DFT results

When a substitutional In impurity at the Zn site (In_Zn) (site 4 of 4) in rhombohedral Zn3S2Se in No. 146 (1 in 12) is calculated with GGA-PBEsol, the a-axis length is 6.747 Å, the c-axis lattice parameter is 19.23 Å, the average distance from the impurity site to the 4 nearest atoms is 2.645 Å and the lattice volume change on a per-atom basis is 3.835 %.
When trigonal GaAl2PAs2 in No. 156 is calculated with GGA-PBEsol, the a-axis length is 3.961 Å and the c-axis lattice parameter is 9.708 Å.
We ran rev-vdW-DF2 on tetragonal PbSn5O6 in No. 99 and found that its a-axis length is 3.871 Å and its c-axis lattice parameter is 14.72 Å.
We ran GGA-PBE on a substitutional Hf impurity at the Zr site (Hf_Zr) in tetragonal Zr2TiN3 in No. 139 (1 in 10) and found that its a-axis length is 3.185 Å, its c-axis lattice parameter is 13.49 Å, its average distance from the impurity site to the 6 nearest atoms is 2.227 Å and its lattice volume change on a per-atom basis is -0.263 %.
When a substitutional O impurity at the N site (O_N) (next to 2 Ti and 4 Zr) in orthorhombic ZrTiN in No. 65 (12.5% O) is calculated with GGA-PBE, the a-axis length is 7.034 Å, the unit-cell edge length b is 7.681 Å, the c-axis lattice parameter is 3.170 Å, the average distance from the impurity site to the 6 nearest atoms is 2.227 Å and the lattice volume change on a per-atom basis is -0.056 %.
When InGa2Al2As5 in Cm is calculated with GGA-PBEsol, the a-axis length is 7.047 Å, the unit-cell edge length b is 4.069 Å and the c-axis lattice parameter is 16.81 Å.
We ran GGA-PBE on SiGe in P-3m1 and found that its a-axis length is 3.953 Å and its c-axis lattice parameter is 19.57 Å.
We ran GGA-PBEsol on a substitutional In impurity at the Si site (In_Si) (site 2 of 3) in rhombohedral W2Si3C5 in No. 160 (1 in 12) and found that its a-axis length is 3.127 Å, its c-axis lattice parameter is 40.69 Å, its average distance from the impurity site to the 4 nearest atoms is 2.117 Å and its lattice volume change on a per-atom basis is 2.329 %.
We ran GGA-PBE on a substitutional Pb impurity at the In site (Pb_In) in trigonal Ga2InN3 in No. 164 (1 in 4) and found that its a-axis length is 3.153 Å, its c-axis lattice parameter is 7.769 Å, its average distance from the impurity site to the 6 nearest atoms is 2.390 Å and its lattice volume change on a per-atom basis is 2.819 %.
When monoclinic BiSbSeTe2 in No. 8 is calculated with PBE+D3(BJ), the a-axis length is 7.352 Å, the unit-cell edge length b is 4.243 Å and the c-axis lattice parameter is 19.77 Å.
When Al3Sb2P in Cmc21 is calculated with GGA-PBEsol, the a-axis length is 12.51 Å, the unit-cell edge length b is 7.222 Å, the c-axis lattice parameter is 6.854 Å, the calculated density is 3.812 g/cm3, the mean distance to the closest neighbouring atom is 2.469 Å and the min. internuclear distance is 2.374 Å.
We ran GGA-PBEsol on monoclinic LaNbO4 and found that its a-axis length is 7.249 Å, its unit-cell edge length b is 11.43 Å and its c-axis lattice parameter is 5.158 Å. Measurements on it find a = 7.358, b = 11.538, c = 5.213 Å (single crystal, single-crystal X-ray diffraction, on the paper's own axes).